Mg3Zr (Cmmm) was studied in HSE06, where its calculated band gap equals 0.00 eV. VPt (P4/mmm, No. 123) ((100) in-plane biaxial strain of +4.5%) was studied in MEAM (force field), where its volume equals 14.7 Å³/atom. In experiments on unstrained VPt (P4/mmm), the volume is 14.08 Å³/atom (diffraction). Within evGW@r2SCAN, Li2H4O2BrI (Pmm2, No. 25) (-0.5% [001] uniaxial strain) is found to have a calculated smallest direct gap of 7.239 eV. Within PBEsol, Na2InSbBr6 (R3, No. 146) is found to have an elastic constant C33 of 22.83 GPa, an elastic constant C44 of 7.45 GPa, a highest zone-centre vibration of the computed cell of 166.6 cm⁻¹, a Poisson's ratio (Hill average) of 0.366, a longitudinal speed of sound in a polycrystal of 2.467 km/s and a transverse speed of sound in a polycrystal of 1.134 km/s. Within HSE12, ordered Ge0.5Si0.5O2 (P2221, No. 17) is found to have a volume of 15.8 Å³/atom. Au2H2SeS (Cm, No. 8) was studied in rev-vdW-DF2 (remark: doubtful: it includes the strain energy of another functional's geometry), where its energy of mixing from AuHS and AuHSe in the Aem2 structure equals 5.076 meV/atom. Sn2CuIn (P4/mmm, No. 123) was studied in LDA (remark: without LO-TO splitting), where its top optical phonon equals 144 cm-1. Pd3Au (I4/mmm, No. 139) (at 8 GPa) was studied in r2SCAN+SOC, where its density of states within about 0.2 eV of the Fermi level equals 1.382 states/eV per atom and its mean Fermi velocity equals 2.607 10⁵ m/s. Ga6P3As2Sb (P-4m2) was studied in HSE06, where its calculated band gap equals 1.39 eV. Within HSE06, Si4C3Ge (P-43m, No. 215) (remark: doubtful: the k-mesh, or the interpolation on it, may be too coarse) is found to have a density of states within about 0.2 eV of the Fermi level of 0.059 states/eV per atom. Within RPA@r2SCAN, CdB2GeO6 (R-3, No. 148) is found to have an energy of formation of -2.17 eV/atom. Within HSE06, CaCdSe2 (P4/mmm) (remark: doubtful) is found to have a calculated smallest direct gap of 0.908 eV. Within r2SCAN+D3(BJ)-ATM, K2YTlI6 (R3) (remark: doubtful: it includes the strain energy of another functional's geometry) is found to have an energy of formation of -1.69 eV/atom. Within r2SCAN+D3(BJ), Sc2Si4O11 (P-1, No. 2) (constrained to the Al2Si4O11 lattice) is found to have a mean distance to the nearest neighbour of 1.644 Å and a mean distance from the Sc site to its 5 nearest neighbours of 1.974 Å. Within HISS+SOC, LaSc2RhZn2 (I4mm, No. 107) is found to have a volume of 20.7 Å³/atom. Cs3KAu2AsP (Pm, No. 6) was studied in PBEsol0, where its calculated smallest direct gap equals 2.099 eV.